compound; symmetry; system; method; remark; result; measured
Sn₂NbS₃Se₃; P3m1; -; LDA; -; volume per atom 21.6 A^3/atom; -
Ni₂CaSi₂; I4/mmm; -; MS2; -; DOS within ~0.2 eV of EF 0.571 states/eV per atom; -
HfMnTlF₇; Cmcm; -; PBE+U; -; magnetization M 0.50 μB per atom; -
Ni₅PtFeMn; Pmmm; -; PBE; -; magnetization M 1.21 μB per atom; -
ScAlN2; P-6m2; on the lattice of GaAlN2; rSCAN; -; me* 0.49 m_0; -
Ga₅P₂As₂Sb; R3m; biaxial ε∥ = +3%, (0001) plane; optB88-vdW; -; calculated Eg 0.00 eV; -
SnCdO₂; P4mm; -; rev-vdW-DF2; -; softest optical mode frequency at q = 0 (negative if unstable) 111.7 cm⁻¹; -
Al₂Sc₅N₇; R3̄m; biaxial ε∥ = +1.5%, (0001) plane; PBE; -; "strain-induced change in total energy 7.062 meV per atom; direction-averaged in-plane stress σip (positive for tension) 7.120 GPa"; -
Sn₂Co₅Ag; Pm; -; MACE-MPA-0 (machine-learned potential); without LO-TO splitting; maximum zone-center phonon frequency (no LO-TO splitting) 214 cm⁻¹; -
CsB₂C₆; Amm2; +1.6% [010] uniaxial strain, lateral dimensions fixed; WC; -; calculated Eg 0.00 eV; -
W₄N₃; I4/mmm; -; MACE-MPA-0 (machine-learned potential); without LO-TO splitting; maximum zone-center phonon frequency (no LO-TO splitting) 561 cm⁻¹; -
Pb₆S₃SeTe₂; C2/m; biaxial ε∥ = +0.5%, (100) plane; PBE; doubtful; me* 0.15 m_0; -
LuVGe4; F222; -; rSCAN; -; calculated Eg 0.00 eV; -
MoWTa₂S₈; Cm; -; rev-vdW-DF2; -; DOS within ~0.4 eV of EF 0.394 states/eV per atom; -
CdZnSSe; P3m1; -; PBE; -; calculated lowest direct band-gap energy E_dir 0.804 eV; Cd0.5Zn0.5S0.5Se0.5 (wurtzite, P63mc): band gap = 2.45 eV (film, 300 K, optical transmission)
Ga₂In₅Ag₃Au₂; Cm; -; r²SCAN; -; DOS within ~0.4 eV of EF 0.302 states/eV per atom; -
Ga3Al2Sb5; R3m; -; BLYP; -; volume per atom 32.3 A^3/atom; -
AlB₅N₆; Amm2; -; GFN1-xTB (tight binding); doubtful: it relaxed to a cell whose proportions differ from the given one's by over 8%; hole effective mass (harmonic mean over directions) 1.803 m_0; -
W₃Ta; Ama2; -; r2SCAN+rVV10; -; volume per atom 16.6 A^3/atom; -
CoPt; C2/m; -; MACE-MPA-0 (machine-learned potential); -; "G_Hill 85.55 GPa; Hill Young's modulus EH 229.0 GPa; VRH Poisson's ratio 0.338; isotropic aggregate VP 4.731 km s⁻¹; polycrystalline transverse sound velocity 2.338 km s⁻¹; θD from elastic constants 328.4 K"; CoPt (phase not stated): Young's modulus = 196.13 GPa (tempered after quenching, partly ordered)
CeMg2Si2-type Pd₂BaAs₂; -; -; PBEsol; -; "unit-cell parameter a 4.328 Å; lattice constant c 5.650 Å; crystal density 7.845 g/cm³; ⟨dNN⟩ 2.719 Å"; a = 4.344, c = 5.754 Å (CeMg2Si2-type, primitive tetragonal, powder XRD)
TiSiO₄; F4̄3m; -; PBE; -; bulk modulus 111 GPa; -
monoclinic Ga₂O₃; -; -; HSE06@PBE; -; calculated lowest direct band-gap energy E_dir 4.025 eV; smallest direct gap = 4.9 eV (β, ARPES)
Ge₂SiN₄; Cc; biaxially strained by -1.5% in the (001) plane, cell otherwise fixed; PBE+D3; doubtful; hole effective mass (harmonic mean over directions) 1.387 m_0; -
MoSSe; P6̄m2; -; GFN1-xTB (tight binding); "doubtful: it relaxed to a cell whose proportions differ from the given one's by over 8%; without LO-TO splitting"; maximum zone-center phonon frequency (no LO-TO splitting) 390 cm⁻¹; MoSSe (Janus 2H-type monolayer, P3m1): highest zone-centre phonon = 441 cm⁻¹ (monolayer, 298 K, Raman)
Sn₂In₆IrO₈; Fm3̄m; -; SCAN; -; DOS within ~0.4 eV of EF 0.127 states/eV per atom; -
AlInY₆N₈; C2/m; -0.75% [100] uniaxial strain; PBEsol; -; volume per atom 13.3 A^3/atom; -
GaIn₂YN₄; I4/mmm; -; PET-OMAD-S (machine-learned potential); -; volume per atom 12.4 A^3/atom; -
Ga₃Ti₂Hf₃; P6₃/mcm; biaxial ε∥ = -1.6%, (0001) plane; PET-OMat-S (machine-learned potential); -; "strain-induced change in total energy 9.190 meV per atom; direction-averaged in-plane stress σip (positive for tension) -5.190 GPa"; -
HgZnCd₄Te₆; Pm; +2.25% [010] uniaxial strain, lateral dimensions fixed; PBEsol; -; calculated lowest direct band-gap energy E_dir 0.295 eV; -
Ga₂B₂N₃P; Pmm2; -; PBE+D3(BJ); -; volume per atom 11.0 A^3/atom; -
CoN; F-43m; -2.4% uniaxial strain along [111]; PBE; without LO-TO splitting; maximum zone-center phonon frequency (no LO-TO splitting) 630 cm⁻¹; -